First-principles data

r2SCAN predicts that Ca3Al3Ge2NbO14 [P321, trigonal] (at the lattice parameters of Ca3Al3Si2NbO14) (remark: doubtful) has an electron effective mass of 2.73 electron masses.

BEEF-vdW predicts that NiFr2F6 [Fm-3m, cubic] (+1.5% equibiaxial strain in (001)) (remark: doubtful) has an electron effective mass of 4.88 electron masses.

PBEsol+D3(BJ) predicts that ordered CdS0.25Te0.75 [P-43m, cubic] (at the lattice parameters of Hg4STe3) has an electron effective mass of 0.06 electron masses.

PBEsol gives BaPdO3 [P63/mmc] an electron effective mass of 0.96 electron masses.

r2SCAN-L predicts that In2SSe2 [R3m] has an electron effective mass of 0.24 electron masses.

r2SCAN gives Zn2MgSe2Te [P3m1, trigonal] an electron effective mass of 0.14 electron masses.

HSE06 predicts that CdSnSi2O7 [C2] has an electron effective mass of 0.38 electron masses.

LDA gives CoTeCl [C2/m, monoclinic] (remark: doubtful) an electron effective mass of 0.64 electron masses.

rVV10 predicts that C5H3ClN2O2 [P1, triclinic] (at 4 GPa) has an electron effective mass of 1.66 electron masses.

r2SCAN predicts that Sr2Te3 [P-1, triclinic] (at the lattice parameters of Sr2Se3) has an electron effective mass of 0.14 electron masses.

LDA gives wurtzite gallium arsenide [P63mc, hexagonal] (shear strain of +5.4% between the [0001] and [1-100] directions) an electron effective mass of 0.03 electron masses. Measurements on unstrained GaAs (zinc blende, F-43m) find an electron mass of 0.067 m_e (literature value).

r2SCAN predicts that Sc2S2Se [Immm, orthorhombic] (shear strain of +3% between the [001] and [100] directions) has an electron effective mass of 0.49 electron masses.

revTPSS predicts that C24H14N2O2Te2 [P21/c, monoclinic] (remark: doubtful) has an electron effective mass of 4.50 electron masses.

mBEEF gives C8H4Cr2Te8P2 [Cmce, orthorhombic] (remark: doubtful) an electron effective mass of 0.61 electron masses.

rev-vdW-DF2 predicts that 2H-WTe2 [P63/mmc] (at 3 GPa) has an electron effective mass of 0.37 electron masses.

rev-vdW-DF2 predicts that Ga2InS3 [C2/m, monoclinic] has an electron effective mass of 0.28 electron masses.

WC predicts that lead titanate [Amm2, orthorhombic] has an electron effective mass of 0.84 electron masses.

HSE06 predicts that LiBSe2 [I-42d, tetragonal] (-1% strain applied along the [001] axis) has an electron effective mass of 0.39 electron masses.

HSE06 predicts that PdNiRb2Cs2Se4 [Pmm2, orthorhombic] has an electron effective mass of 0.68 electron masses.

HSE06+D3(BJ) gives C8H22N2O20 [P-1, triclinic] (at 3 GPa) (remark: doubtful) an electron effective mass of 6.26 electron masses.

r2SCAN+rVV10 gives CdInBr3 [Pnma] (on the lattice of MgInBr3) an electron effective mass of 0.55 electron masses.

HSE06+D3 gives Nb2O5 [P-1] (at 4 GPa) an electron effective mass of 1.00 electron masses. Experiment gives Nb2O5 (phase not stated) at ambient pressure an electron mass of 3 m_e (density-of-states).

BEEF-vdW gives carbon dioxide-III (at 2 GPa) an electron effective mass of 0.74 electron masses.

r2SCAN+D3(BJ) gives TiS2Br2 [C2/m] (remark: doubtful) an electron effective mass of 2.51 electron masses.